Simulation summary

ordered CoGe0.5Si0.5 in #4, +1.5% uniaxial strain along [100] / r²SCAN / strain energy per atom: 1.876 meV atom⁻¹ / tension-positive uniaxial stress: 3.517 GPa
2H-silicon carbide in #186, -1% uniaxial strain along [0001] / r²SCAN (remark: without LO-TO splitting) / maximum zone-center phonon frequency (no LO-TO splitting): 864 cm-1; vs observed: unstrained SiC (3-layer polytype, F-43m): highest zone-centre phonon = 795 cm⁻¹ (Raman)